## monoclinic Cd2Zn2Se3Te [C2, #5], +1% biaxial strain in the (001) plane
HSE06 results
calculated E_g (direct): 1.638 eV
orientationally averaged effective hole mass (harmonic average): 0.267 m_0
strain-induced change in total energy: 1.040 meV atom⁻¹
average of the two in-plane principal stresses (tension taken as positive): 0.734 GPa

## PdPtNiGa [P4/nmm]
PBEsol results
calculated VBM–CBM gap: 0.00 eV

## trigonal LiYbAg2Sb2 [P-3m1, #164], +3% biaxial strain in the (0001) plane, other dimensions held
r2SCAN results
remark: doubtful: the average over energy may be far from the value at the Fermi level itself, and can even change the other way
near-Fermi-level density of states (DOS, window half-width ≈ 0.2 eV): 1.195 states/eV per atom

## tetragonal Sc2TiZnN [P4/mmm, #123], -4.5% uniaxial strain along [001], other dimensions held
vdW-DF-C09 results
near-Fermi-level density of states (DOS, window half-width ≈ 0.2 eV): 0.624 states/eV per atom

## Cu2CdSiS2Se2 [Fmm2]
HSE06 results
electron effective mass m*: 0.19 m_0

## monoclinic CoGe2 [C2/m, #12], +1% biaxial strain in the (001) plane
r²SCAN+rVV10 results
near-Fermi-level density of states (DOS, window half-width ≈ 0.2 eV): 0.477 states/eV per atom

## monoclinic Si2H2Cl4 [P21/c, #14], +0.5% uniaxial strain along [001]
r²SCAN+rVV10 results
unit cell dimension a: 6.986 Å
b: 6.451 Å
unit cell dimension c: 8.346 Å
mass density: 1.834 g/cm3
average nearest-neighbor distance: 1.763 Å
minimum distance from H to its nearest neighbors: 1.475 Å

## CuFeO2 [P63/mmc], spins up-up-down-down
AM05+U results
remark: doubtful: it relaxed to a cell whose proportions differ from the given one's by over 8%
net magnetization: 0.00 μ_B/atom
lab value: CuFeO2 (delafossite, rhombohedral, R-3m): saturation moment per atom = 1.25 μB (powder, in a saturating field, 8 K, pulsed-field magnetization)

## tetragonal CdHg4Se2Te3 [I-4m2, #119]
SG4 results
wavenumber of the lowest-lying optical phonon at the Brillouin zone centre (negative if imaginary): 17.55 cm^-1

## tetragonal AgSc4AlSe8 [P-42m, #111], +1.2% uniaxial strain along [100]
SevenNet-l3i5 (machine-learned potential) results
strain-induced change in total energy: 0.215 meV atom⁻¹
σ_uniaxial (tensile > 0): 0.196 GPa

## trigonal Ge2SnS2Te [P-3m1, #164]
PET-OMAD-S (machine-learned potential) results
Hill-averaged shear modulus G_H: 33.35 GPa
Young's modulus (Voigt–Reuss–Hill average): 84.44 GPa
single-crystal elastic constant C11: 102.2 GPa
single-crystal elastic constant C12: 29.41 GPa
single-crystal elastic constant C13: 47.56 GPa
single-crystal elastic constant C33: 87.88 GPa

## cubic LuBi [Pm-3m, #221]
LDA results
remark: doubtful
mean Fermi speed: 4.436 10⁵ m/s

## CoNiGa2 [P4mm]
MACE-MPA-0 (machine-learned potential) results
shear sound speed (polycrystalline): 2.479 km s⁻¹
Debye temperature from elastic constants: 360.6 K

## LiRuSe3 [R-3]
r²SCAN+rVV10 results
remark: doubtful: it includes the strain energy of another functional's geometry
heat of formation: -0.48 eV atom⁻¹

## hexagonal CaCuSb [P63/mmc, #194]
r2SCAN results
calculated VBM–CBM gap: 0.00 eV

## monoclinic Pb5CdSn2S8 [Cm, #8]
PET-OMat-S (machine-learned potential) results
remark: without LO-TO splitting
highest optical phonon frequency at Γ: 236 cm^-1

## tetragonal La8AsP3Sb4 [I4/mmm, #139]
HSE06 results
remark: without LO-TO splitting
highest optical phonon frequency at Γ: 211 cm^-1

## tetragonal Ni4SnSb [P4mm, #99], +4.5% shear strain between [001] and [110]
r2SCAN results
near-Fermi-level density of states (DOS, window half-width ≈ 0.2 eV): 0.672 states/eV per atom
strain-induced change in total energy: 3.846 meV atom⁻¹
shearing stress: 1.806 GPa

## monoclinic Mn3TeO8 [P2, #3]
r2SCAN results
atomic volume: 10.2 Å^3/atom

## orthorhombic BaSrZr2O6 [Imm2, #44], +1% uniaxial strain along [100]
rSCAN results
strain-induced change in total energy: 0.947 meV atom⁻¹
σ_uniaxial (tensile > 0): 2.316 GPa

## HfFe4Zr [F-43m], on the lattice of HfFe4Pd
LDA results
net magnetization: 0.42 μ_B/atom

## triclinic C26H26Cl2N2S3 [P-1, #2]
rVV10 results
heat of formation: -0.10 eV atom⁻¹

## cubic FeCo4Pt [F-43m, #216]
r2SCAN results
heat of formation: -0.05 eV atom⁻¹

## tetragonal TaVSi2As2 [P4mm, #99], +3.6% biaxial strain in the (110) plane
HSE06 results
atomic volume: 15.9 Å^3/atom